PET-OMat-S (machine-learned potential) predicts that LiSb3O8 (P2_1/c, no. 14) (at 9 GPa) has a volume of 11.1 Å³ per atom. As measured, LiSb3O8 (P21/c) at ambient pressure has a volume of 11.20 Å³/atom (diffraction).
DFT (LDA) gives PdPTe (Cm, no. 8) (-2% uniaxial strain along [100]) a volume of 19.1 Å³ per atom.
GFN1-xTB (tight binding) gives In2GaAlN4 (P3m1, no. 156) (at 9 GPa) a volume of 13.7 Å³ per atom.
DFT-PBEsol predicts that Heusler TmAu2In (Fm-3m) has a net magnetic moment μ of 0.35 μB per atom.
LDA+U gives Pb3SnTi2O9 (Cm, no. 8) (+1% uniaxial strain along [010], other dimensions held) (remark: doubtful) a CBM effective mass of 0.45 m_e.
DFT-PBE predicts that K2SnBr3I3 (Fmm2, no. 42) has a lowest zone-center optical phonon frequency (negative if imaginary) of -36.77 cm^-1.
GFN1-xTB (tight binding) predicts that WMo2ReS8 (Pmm2) (+1.2% uniaxial strain along [010]) (remark: doubtful: it relaxed to a cell whose proportions differ from the given one's by over 8%) has a volume of 17.6 Å³ per atom.
HSE06@PBE gives an ultrathin sheet of HfZrS2Se2 (+1% biaxial strain in its plane) a conduction band minimum below the vacuum level of 4.82 eV.
DFT-PBE predicts that a sheet of MoTe2 has an E_vac − EF of 4.49 eV.
rev-vdW-DF2 predicts that MnNiP2S6 (C2) has a formation energy per atom of -0.41 eV per atom.
DFT-PBE predicts that Hf3TiS8 (Pmm2, no. 25) has a formation energy per atom of -1.40 eV per atom.
rSCAN gives SnSi7 (P3m1, no. 156) a DOS within ~0.2 eV of EF of 0.056 states/eV per atom.